Simulation summary

α-TeO2 (P41212) was studied in HSE06, where its calculated band-gap energy equals 4.2 eV. As measured, it has an optical gap of 3.75 eV (α).
Within HSE06+D3(BJ), β-V₂O₅ (+2% uniaxial strain parallel to [010]) is found to have a calculated band-gap energy of 2.7 eV. Experiment gives unstrained V2O5 (Pmmn) a band gap of 2.3 eV.
Gd2Ni2In (P4/mbm) was studied in HSE06, where its calculated band-gap energy equals 0.0 eV.
Within DD-RSH-CAM, Rb2PdS2 (Cmc21) is found to have a calculated band-gap energy of 3.1 eV.
Zn₃V₂O₈ (R3̄m) was studied in HSE06, where its calculated band-gap energy equals 4.5 eV. Experiment gives Zn3V2O8 (Cmce) a band gap of 2.96 eV (powder, UV-vis absorption edge with integrating sphere).
Rb₃MnO₄ (I4̄2m) (at p = 1 GPa) was studied in PBEsol+U, where its calculated band-gap energy equals 2.0 eV.
Within HISS, ordered Hf₀.₅Zr₀.₅Ta₃Ge₂ (Amm2) is found to have a calculated band-gap energy of 0.0 eV.
GaSe (P6₃/mmc) was studied in HSE06, where its calculated band-gap energy equals 0.0 eV. In experiments on GaSe (hexagonal layered), the band gap is 2.03 eV (direct).
Within MGGAC, anti-Ruddlesden–Popper Ca₄Bi₂O ([100] axis strained by +1.5%, remaining dimensions unchanged) is found to have a calculated band-gap energy of 1.5 eV.
RuPdAs (F4̄3m) was studied in WC, where its calculated band-gap energy equals 0.0 eV.
VOF₂ (Imm2) (90° spiral spin structure) was studied in HSE06+D3(BJ), where its calculated band-gap energy equals 3.6 eV.
3R-WS₂ (sheared by +1.5% between the [11̄00] and [112̄0] axes) was studied in MN15, where its calculated band-gap energy equals 3.1 eV. Experiment gives unstrained WS2 (3R, R3m) an optical gap of 2.07 eV.
ordered Ca₃Sn₀.₅Si₀.₅O (P4/mmm) (ordered, space group P4/mmm, 67% unlike pairs) was studied in revPBE0, where its calculated band-gap energy equals 0.9 eV.
CrCo3 (P63/mmc) was studied in v2-sregTM, where its calculated band-gap energy equals 0.0 eV.
Within HSE06, Sr₄Bi₂O (I4mm) is found to have a calculated band-gap energy of 1.5 eV.
MgMn₄Se₂Te₃ (I4̄m2) (↑↓↑↓ spin stacking of (110) planes) was studied in GW (G0W0 from r2SCAN), where its calculated band-gap energy equals 3.2 eV.
CdSnSi₂O₆ (R3̄) was studied in HSE06, where its calculated band-gap energy equals 2.3 eV.
BeHg3S2Se2 (R3m) was studied in PBEsol+U, where its calculated band-gap energy equals 0.0 eV.
Within PBEsol, IrCu4Ag (P3m1) (+3% uniaxial strain along [11-20], other dimensions held) is found to have a calculated band-gap energy of 0.0 eV.
ordered NaIn₀.₅Al₀.₅Te₂ (I4̄) was studied in HSE06, where its calculated band-gap energy equals 2.6 eV.
Within MS-PBEl, CrPt₅ (Pm) (+2.4% uniaxial strain parallel to [010]) is found to have a calculated band-gap energy of 0.0 eV.
Within WC, Y2Ag (P-62m) (at 4 GPa) is found to have a calculated band-gap energy of 0.0 eV.
SnWS₂Se₂ (P3̄m1) was studied in vdW-DF3-opt1, where its calculated band-gap energy equals 0.0 eV.
Within GLLB-SC, 4H-ZnS (-3% uniaxial strain parallel to [11̄00]) is found to have a calculated band-gap energy of 3.5 eV. Experimentally, unstrained ZnS (4H, P63mc) has a band gap of 3.85 eV.
Rb₂LaYO₄ (P2/m) was studied in N12-SX, where its calculated band-gap energy equals 4.6 eV.
MnSnS3 (P21/m) (spins alternating (010) planes) was studied in HSEsol, where its calculated band-gap energy equals 0.2 eV.
Within HSEsol, C₁₀H₁₄N₄NiO₁₀ (P1̄) (at p = 2 GPa) is found to have a calculated band-gap energy of 3.9 eV.
Within HSE12s, Pb₂Cd₂SnSe₅ (P1̄) is found to have a calculated band-gap energy of 0.7 eV.
Within LAK, HfZrTiN₃ (P2/m) is found to have a calculated band-gap energy of 0.0 eV.
Within PBEsol+SOC, SrVO₃ (P2₁/m) is found to have a calculated band-gap energy of 0.0 eV.
Within TASK, Sc3BiSe2 (Immm) is found to have a calculated band-gap energy of 0.0 eV.
RuPdNi₂B₂ (Fmm2) was studied in HSE06, where its calculated band-gap energy equals 0.0 eV.